Computed values

compound, space group, system, functional, ΔHf [eV per atom], experimental value
lithium nickel oxide (LiNiO₂), C2/c, -, r2SCAN+U, -1.50, "LiNiO2 (R-3m): formation enthalpy = -593.2 kJ/mol (powder, 298 K, high-temperature oxide melt drop solution calorimetry)"
nickel silicide (NiSi₅), P3̄m1, -, DFT (r2SCAN), -0.13, -
ZrTiGe₂N₅, P2₁/m, -, DFT (r2SCAN), -0.91, -
GeSbSe₄, C2/c, -, r2SCAN+rVV10, -0.26, -
GeIr₂O₇, C222₁, -, r2SCAN+rVV10, -1.11, -
nickel chromium selenide (Ni₂Cr₂Se₅), C2/m, -, r2SCAN+rVV10, -0.61, -
Ge₂TaSe₄, P6̄m2, -, r2SCAN+rVV10, -0.48, -
iron gallium vanadium oxide (Fe₂Ga₂VO₈), Cm, -, r2SCAN+U, -2.03, -
Co₃Rh₄Pt intermetallic, R3̄m, -, DFT (r2SCAN), 0.00, -
MnNb2N3, Cmcm, -, DFT (r2SCAN), -1.08, -
Cu3SF, P31c, -, HSE06+D3, -0.57, -
zinc indium oxide (Zn₃In₂O₄), R3m, -, DFT (r2SCAN), -1.42, -
(H3O)Fe2O(AsF6)4F, Pmc21, -, r2SCAN+U+rVV10, -2.17, -
ZnTe₂O₃F₄, Pmn2₁, -, HSE06+D3, -1.67, -
Mg2In2Te5, P63/mmc, no spin, r2SCAN+rVV10, -0.69, -
iron gallium ruthenium oxide (FeGa₂Ru₃O₁₂), Cmm2, -, hybrid DFT (HSE06), -1.23, -
strontium tin oxide (Sr₄SnO₅), P2₁/c, -, DFT (r2SCAN), -2.63, -
ZnIn₂SiN₄, Pna2₁, -, DFT (r2SCAN), -0.50, -
aluminum titanium sulfide (Al₂TiS₄), Pmmn, -, r2SCAN+rVV10, -1.34, -
sodium mercury indium antimonide (NaHgIn₃Sb₄), P4̄3m, -, r2SCAN+rVV10, -0.18, -
iron ruthenium sulfide (FeRu₂S₆), Pca2₁, spin polarisation off, r2SCAN+rVV10, -0.67, -
Ba₄CuInBi₄ intermetallic, Pm, -, DFT (r2SCAN), -0.88, -
Sr₂CuNiCoFeN₄, I4/mmm, -, DFT (r2SCAN), -0.39, -
Li4Si3(BF4)4F12, I-43m, -, DFT (r2SCAN), -3.23, -
bismuth ruthenium oxide (BiRu₂O₇), I2₁2₁2₁, -, DFT (r2SCAN), -0.98, -
calcium oxide (Ca₄O₃), P4/mmm, -, DFT (r2SCAN), -2.65, -
YZn3GaBi4, P-3, -, r2SCAN+rVV10, -0.23, -
MnTi2N2, P4/nmm, -, DFT (r2SCAN), -1.51, -
YZnGaO4, P1, -, DFT (r2SCAN), -2.60, -
CaVSiO5, P21/c, -, DFT (r2SCAN), -3.06, -
vanadium ruthenium boride (VRu₂B), P2₁/c, spin polarisation off, DFT (r2SCAN), -0.34, -
indium niobium oxide (InNb₂O₆), C2/m, -, DFT (r2SCAN), -2.51, -